Simulation summary

We ran vdW-DF2 on TlScSe2 (space group I4/mcm) and found that its volume is 32.1 Å³ per atom.
We ran DFT-PBEsol on LaCd2Ge2 (space group P-3m1) and found that its volume is 24.1 Å³ per atom.
When rock-salt SrTe (space group Fm-3m) (at 1 GPa) is calculated with PET-MAD-S 1.6 (machine-learned potential), the volume is 36.4 Å³ per atom.
We ran WC on Mg2Si (magnesium silicide) (space group Fm-3m) (+1.6% [111] uniaxial strain) and found that its volume is 21.4 Å³ per atom. Experimentally, unstrained Mg2Si (Fm-3m) has a volume of 21.22 Å³/atom (diffraction).
We ran rigid-ion Morse (force field) on rutile tin dioxide (space group P42/mnm) (+4.5% (001) biaxial strain) and found that its volume is 12.8 Å³ per atom. Experiment gives unstrained SnO2 (P42/mnm) a volume of 11.91 Å³/atom (diffraction).
When alpha-Ti (space group P63/mmc) (+0.8% biaxial strain in the (0001) plane) is calculated with PET-MAD-S 1.6 (machine-learned potential), the volume is 17.6 Å³ per atom. In experiments on unstrained Ti (P63/mmc), the volume is 17.64 Å³/atom (diffraction).
We ran DFT (r2SCAN) on SrCP2 (space group R-3m) and found that its volume is 30.8 Å³ per atom.
When B1 lanthanum monotelluride (-4.5% (111) biaxial strain) is calculated with DFT-PBEsol, the volume is 31.9 Å³ per atom. When unstrained LaTe (Fm-3m) is measured, the volume is 32.91 Å³/atom (diffraction).
When NbPt (space group P63/mmc) is calculated with r²SCAN+SOC, the volume is 18.9 Å³ per atom.
When L12 PtAu3 is calculated with PET-OMAD-S (machine-learned potential), the volume is 16.4 Å³ per atom.
When anduoite (ruthenium diarsenide) is calculated with PET-OMAD-S+D3(BJ) (machine-learned potential), the volume is 16.1 Å³ per atom. In experiments on it, the volume is 16.61 Å³/atom (diffraction).
We ran DFT-PBE on AgPdSn2 (space group P-3m1) and found that its volume is 22.1 Å³ per atom.
We ran DFT-PBEsol on WC-type zirconium monotelluride (-1.2% [0001] uniaxial strain) and found that its volume is 23.3 Å³ per atom. In experiments on unstrained ZrTe (P-6m2), the volume is 23.68 Å³/atom (diffraction).
When Ge (germanium) is calculated with DFT (LDA), the volume is 22.8 Å³ per atom. Measurements on it find a volume of 22.63 Å³/atom (298 K, diffraction).
When NbRuRhAl (space group P4mm) is calculated with r²SCAN+D3(BJ), the volume is 14.3 Å³ per atom.
When α′-Ag3In (space group Pm-3m) (at 2.5 GPa) is calculated with DFT (LDA), the volume is 16.7 Å³ per atom. In experiments on Ag3In (Pm-3m) at ambient pressure, the volume is 17.79 Å³/atom (diffraction).
We ran DFT (LDA) on NaPb (space group P4/mmm) and found that its volume is 26.0 Å³ per atom. In experiments on NaPb (I41/acd), the volume is 31.04 Å³/atom (diffraction).
When AlN (aluminum nitride) is calculated with DFT (LDA), the volume is 10.3 Å³ per atom. Experiment gives it a volume of 10.43 Å³/atom (diffraction).
We ran DFT-PBEsol on ScRh3 (space group Pm-3m) and found that its volume is 14.5 Å³ per atom. Experiment gives it a volume of 14.83 Å³/atom (diffraction).
When zincblende Si0.5Ge0.5 is calculated with DFT (r2SCAN), the volume is 21.3 Å³ per atom.
We ran DFT (LDA) on BiIn2 (space group Fm-3m) and found that its volume is 32.6 Å³ per atom.
When antifluorite Rb2Se (space group Fm-3m) is calculated with WC, the volume is 41.9 Å³ per atom. Measurements on it find a volume of 42.97 Å³/atom (diffraction).
We ran DFT-PBE on TiSiC2 (space group P-4m2) (-3% (110) biaxial strain) and found that its volume is 11.5 Å³ per atom.
When CaNi2Si2 (space group I4/mmm) is calculated with PET-OMAD-S (machine-learned potential), the volume is 14.9 Å³ per atom.
We ran r²SCAN+D3(BJ) on Na2Te (space group Fm-3m) (at 4 GPa) and found that its volume is 27.2 Å³ per atom. Experimentally, Na2Te (Fm-3m) at ambient pressure has a volume of 32.42 Å³/atom (diffraction).
When Ti2VC3 (space group I4/mmm) is calculated with PET-OMAD-S (machine-learned potential), the volume is 9.5 Å³ per atom.
We ran DFT-PBE on Ti2TaWN2 (space group P4mm) and found that its volume is 12.5 Å³ per atom.
When Be (space group P63/mmc) is calculated with DFT-PBEsol, the volume is 7.9 Å³ per atom. In experiments on it, the volume is 8.11 Å³/atom (diffraction).
When antiperovskite Sc3AlC (space group Pm-3m) is calculated with DFT-PBEsol, the volume is 17.9 Å³ per atom.
We ran PET-OMAD-S (machine-learned potential) on NaTaN2 (space group R-3m) (-0.8% biaxial strain in the (11-20) plane) and found that its volume is 11.7 Å³ per atom.
We ran DFT-PBEsol on B3N2P (space group I-4m2) and found that its volume is 7.6 Å³ per atom.
When hcp Mg (space group P63/mmc) is calculated with PET-OMAD-S (machine-learned potential), the volume is 22.4 Å³ per atom. As measured, it has a volume of 23.79 Å³/atom (diffraction).